Calculations on monoclinic Zn₂SnRb₂Te₄ (#12) with PBEsol (remark: doubtful) yield a static k value of 20.1.
Calculations on Ca2AuBi (Fm-3m) with r2SCAN yield a formation energy from the elements of -0.93 eV atom⁻¹.
With r2SCAN+D3(BJ), we obtain for rhombohedral Ge₃SeS₅ (#146) an average volume per atom of 20.3 Å³/atom.
With BEEF-vdW, we obtain for tetragonal AgAuHf (#107) a formation energy from the elements of -0.23 eV atom⁻¹.
Calculations on monoclinic AlGaS₂Se (#8) (-2.4% uniaxial strain along [010]) with LDA yield an average volume per atom of 21.3 Å³/atom.
With SevenNet-l3i5 (machine-learned potential), we obtain for rhombohedral ordered BeS₀.₂Te₀.₈ (#160) (+2% biaxial strain in the (10-10) plane) an average volume per atom of 21.6 Å³/atom.
Calculations on In5As3S3 (Pmm2) with SOGGA yield a theoretical energy band gap of 0.26 eV.
Calculations on trigonal Se (P3121) with r2SCAN+D3(BJ) (remark: doubtful: two programs disagree under rev-vdW-DF2) yield a lattice parameter a of 4.317 Å, a c of 5.021 Å, an average nearest-neighbor distance of 2.383 Å, a shortest Se nearest-neighbour distance of 2.383 Å and a distance from selenium to the furthest atom in its first coordination sphere of 2.383 Å. Measurements on Se (P3121) find a = 4.368, c = 4.958 Å (trigonal chain structure, x-ray diffraction).
Calculations on cubic TiMg₆O₈ (#225) with r2SCAN yield a theoretical E_g^dir of 4.189 eV.
With LDA, we obtain for monoclinic ordered GeS₀.₂Se₀.₂Te₀.₆ (#8) an average volume per atom of 23.7 Å³/atom.
Calculations on monoclinic Sn₃Ba₂O₈ (#12) with SevenNet-l3i5 (machine-learned potential) yield an average volume per atom of 16.9 Å³/atom.
Calculations on trigonal ZrInNaF₆ (#149) with MS-B86bl yield an average volume per atom of 20.4 Å³/atom.
Calculations on D022 Pd₃V with WC yield a theoretical energy band gap of 0.00 eV.
With r2SCAN, we obtain for rhombohedral AlBP₂ (#160) (at 2 GPa) a lattice parameter a of 3.502 Å, a c of 17.75 Å, a density ρ of 2.635 g/cm3, an average nearest-neighbor distance of 2.073 Å, a shortest P nearest-neighbour distance of 1.964 Å and a distance from phosphorus to the furthest atom in its first coordination sphere of 2.353 Å.
With PBEsol, we obtain for trigonal Cu₃CsS₂ (#164) (remark: doubtful: two programs disagree under PBEsol) a formation energy from the elements of -0.51 eV atom⁻¹.
Calculations on wurtzite ZnS (#186) with r2SCAN yield a lattice parameter a of 3.804 Å, a c of 6.245 Å, a density ρ of 4.134 g/cm3, an average nearest-neighbor distance of 2.333 Å, a shortest Zn nearest-neighbour distance of 2.333 Å and a distance from zinc to the furthest atom in its first coordination sphere of 2.335 Å. Experiment gives ZnS (P63mc) a = 3.822, c = 6.26 Å (wurtzite, 300 K) and a density of 4.09 g/cm³ (wurtzite 2H, X-ray density).
Calculations on delafossite CuLaO₂ (#166) (+2.4% biaxial strain in the (0001) plane, other dimensions held) with SCAN+rVV10 yield an E_strained − E_unstrained of 13.39 meV per atom and an average in-plane normal stress (+ tensile, − compressive) of 4.992 GPa.
With rVV10, we obtain for H2HgF4 (C2/m) (at 3 GPa) an average volume per atom of 10.9 Å³/atom.
With DD-r2SCANH, we obtain for orthorhombic ordered In₀.₂Al₀.₈P₀.₆As₀.₄ (#44) (-3.6% biaxial strain in the (001) plane) a theoretical energy band gap of 2.14 eV.
Calculations on orthorhombic GaIn₂BSb₂As₂ (#25) (on the lattice of In2GaBSb2P2) with LDA yield a theoretical energy band gap of 0.00 eV.
Calculations on rhombohedral ordered YSc₀.₅In₀.₅N₂ (#160) with LAK yield a theoretical energy band gap of 1.43 eV.
Calculations on hexagonal CoMnGe (#194) (+0.8% biaxial strain in the (10-10) plane) with r2SCAN yield a D(E) averaged from about 0.2 eV below to about 0.2 eV above E_F of 0.385 states/eV per atom, an electron spin polarization in an energy window around E_F of -0.27 %, a highest spin moment of any atom of 3.681 Bohr magnetons, an E_strained − E_unstrained of 1.200 meV per atom and an average in-plane normal stress (+ tensile, − compressive) of 1.912 GPa. Experiment gives CoMnGe (hexagonal Ni2In-type, P63/mmc) an ordered moment of 2.4 μB (for Mn, NMR).
Calculations on trigonal ScAcTeO₆ (#149) (+2% uniaxial strain along [0001], other dimensions held) with PBEsol yield a lowest ω_opt(Γ) (< 0 if imaginary) of 98.06 1/cm.
Calculations on rhombohedral Cu₂MgBa (#166) with HSE12s yield a theoretical energy band gap of 0.00 eV.